Compound & Symmetry & Case & Theory & Remark & Result & lab value \\
\hline
δ′-niobium nitride & - & - & r²SCAN & - & electronic density of states near the Fermi level (within about 0.2 eV) 0.174 states/eV per atom & - \\
W3MoS2Se6 & - & freestanding sheet, in-plane εxx = εyy = +1% & GGA-PBE & - & calculated energy band gap 1.5 eV & - \\
In3CuS3Te2 & P-62m & - & PET-OMAD-S (machine-learned potential) & - & volume 33 Å^3/atom & - \\
defect chalcopyrite cadmium thiogallate & No. 82 & +3% [100] uniaxial strain, lateral dimensions fixed & rev-vdW-DF2 & - & calculated energy band gap 2.0 eV & unstrained CdGa2S4 (I-4): band gap 3.44 eV (single crystal, photoelectric measurements) \\
Ni2InLaO6 & No. 146 & - & r²SCAN & - & calculated energy band gap 0.0 eV & - \\
Co3NiLi2O8 & No. 160 & - & MACE-MPA-0 (machine-learned potential) & - & volume 10 Å^3/atom & - \\
Sr2GeSi2O8 & P4bm & - & r²SCAN & doubtful & hole eff. mass (directional harmonic avg.) 6.687 m0 & - \\
ordered Sn0.125Si0.875C & No. 156 & (0001) in-plane biaxial strain of +2.4% & r²SCAN+SOC & - & electron band mass 0.38 m0 & - \\
AuIrTi6 & No. 200 & +3% [001] uniaxial strain & GGA-PBEsol & - & volume 16 Å^3/atom & - \\
Al4Ba & No. 139 & -1.5% [001] uniaxial strain & BLYP & - & electronic density of states near the Fermi level (within about 0.2 eV) 0.304 states/eV per atom; strain energy per atom 1.448 meV/atom; uniaxial stress (+ tensile, − compressive) -1.156 GPa & - \\
Li4H3O3I & No. 11 & - & GGA-PBE & - & electron band mass 0.49 m0 & - \\
Au2Mn2AsSb & P4mm & - & GGA-PBE & - & electronic density of states near the Fermi level (within about 0.2 eV) 0.507 states/eV per atom; spin polarisation near the Fermi level 10.65 %; maximum site-projected spin moment 3.488 μ_B & - \\
CaBe2As2 & P-3m1 & - & HSE06@PBE & - & calculated energy band gap 1.3 eV & - \\
ReO3-type tungsten trioxide & - & -0.5% [110] uniaxial strain & PET-OMAD-S (machine-learned potential) & - & lowest q = 0 optical phonon frequency ν_opt (minus sign if imaginary) -197.2 1/cm & - \\
Mo2Zr3HfN6 & No. 164 & (11-20) in-plane biaxial strain of -1% & PET-MAD-S 1.6 (machine-learned potential) & - & strain energy per atom 3.924 meV/atom; average of the two in-plane principal stresses (tension taken as positive) -5.337 GPa & - \\
hafnium ditelluride & No. 164 & - & optB88-vdW & - & electronic density of states near the Fermi level (within about 0.2 eV) 0.229 states/eV per atom; average electron speed at the Fermi level 4.070 10⁵ m/s & - \\
silver selenide & No. 225 & (001) in-plane biaxial strain of +2.4% & r²SCAN & - & volume 22 Å^3/atom & unstrained Ag2Se (P212121): volume 19.80 Å³/atom (diffraction) \\
cubic calcium ruthenium trioxide & - & - & GGA-PBE & not the ground state & ρ 5.228 g cm⁻³; average nearest-neighbor distance 2.121 Å; cell length a 3.917 Å; ⟨d⟩ from the Ca site to its 12 NNs 2.769 Å & - \\
CoCrAs & No. 129 & - & PET-OMat-S (machine-learned potential) & - & volume 13 Å^3/atom & - \\
D022 TaAl3 & I4/mmm & +2% uniaxial strain along [001], other dimensions held & EAM (force field) & - & lowest q = 0 optical phonon frequency ν_opt (minus sign if imaginary) 104.2 1/cm & - \\
ZnSiS3 & No. 9 & -1.5% [001] uniaxial strain & GGA-PBEsol & - & strain energy per atom 1.267 meV/atom; uniaxial stress (+ tensile, − compressive) -1.279 GPa & - \\
W2SnSiO8 & No. 44 & - & LAK & - & calculated energy band gap 0.0 eV & - \\
PtSnZrSe6 & No. 146 & (0001) in-plane biaxial strain of +1.6% & DFT-LDA & doubtful: the gap is so narrow that the bands may be crossed or inverted & calculated energy band gap 0.1 eV & - \\
Ti3S5Se & No. 156 & - & r²SCAN+D3(BJ)-ATM+SOC & doubtful: it includes the strain energy of another functional's geometry & formation energy per atom -1.5 eV per atom & - \\